DFT results

## NbSeF9 (#146)
r2SCAN+rVV10 results
cell volume per atom: 14.7 A^3/atom
observed: volume = 16.45 Å³/atom (diffraction)

## Co7Al4Te2 (P4mm)
r2SCAN results
E_f: -0.25 eV/atom

## Ti10O19 (#2)
r2SCAN results
bulk modulus B0: 212 GPa

## Y2LiKGe2S6 (#11)
r2SCAN+rVV10 results
cell volume per atom: 23.6 A^3/atom

## CaRb4Cl6 (#167)
HSE06 results
calculated VBM–CBM gap: 6.45 eV

## famatinite Cu3SbS4 (#121)
r2SCAN results
E_f: -0.31 eV/atom
observed: formation enthalpy = -248 kJ/mol (powder, 298 K, EMF)

## Co3Ge2As (#62)
r2SCAN results
largest site-resolved magnetic moment: 0.84 μ_B
Js: 0.06 T
spin polarization ratio at the Fermi energy (absolute value): 7 %

## Ni18Rh2O21 (C2/m)
r2SCAN+U results
shear modulus μ: 101 GPa
modulus of elasticity: 261 GPa

## platinum monosilicide (PtSi) (#140)
r2SCAN results
E_f: -0.41 eV/atom
observed: PtSi (Pnma): formation enthalpy = -120 kJ/mol (298.15 K)

## PaBa2As3 (#12)
r2SCAN+rVV10 results
crystallographic density Dx: 6.37 g/cm^3
ΔE vs. competing phases: -84 meV atom⁻¹
cohesive energy (E_coh): 4.79 eV/atom

## La15Ge9O (P63mc)
r2SCAN results
cell volume per atom: 29.2 A^3/atom

## AgGaOS (P21/c)
HSE06 results
calculated minimum direct band gap: 2.07 eV

## GaCoSc2 (#225), point defect V_{Ga}^×, Ga-rich growth conditions
r2SCAN results
ΔEf: 2.52 eV

## HfBaNaSbO6 (#131), (111) surface
r2SCAN results
remark: may be polar
γ_surf: 1.49 J m⁻²

## Pb2Be2Zr3Si2 (#164)
r2SCAN results
E_f: -0.54 eV/atom

## Cd2SbBr2 (#14)
r2SCAN results
ε∞ (r2SCAN): 6.09